Computed values

Rb2SnO2S in Cmcm
functional: r2SCAN+rVV10
atomic volume: 22.0 Å3/atom

Sr2Pd2Si in C2/c
functional: r2SCAN+rVV10
atomic volume: 23.1 Å3/atom

Sm2Rh3Zn in R-3m, no. 166
functional: r2SCAN
atomic volume: 18.0 Å3/atom

Ca8Nb7SbO24(O2)4 in P1
functional: r2SCAN
atomic volume: 14.1 Å3/atom

NiIn36Te17Se18 in P3m1, no. 156
functional: r2SCAN+rVV10
atomic volume: 31.9 Å3/atom

Bi3InS6 in P21/m, no. 11
functional: r2SCAN+rVV10
atomic volume: 24.5 Å3/atom

EuRuIn5 in P4/mmm, no. 123
functional: r2SCAN
atomic volume: 23.6 Å3/atom

Heusler Co2MnSi
functional: r2SCAN
atomic volume: 10.9 Å3/atom
lab value: volume 11.09 Å³/atom (diffraction)

ordered GaTe0.25Se0.75 in Cm, no. 8
functional: r2SCAN+rVV10
atomic volume: 26.1 Å3/atom

Ta4CoBe in I422
functional: r2SCAN
atomic volume: 15.0 Å3/atom

PbRu3O8 in Immm, no. 71
functional: r2SCAN
atomic volume: 11.4 Å3/atom

TbPt7Ge2 in I4/mmm
functional: r2SCAN
atomic volume: 16.9 Å3/atom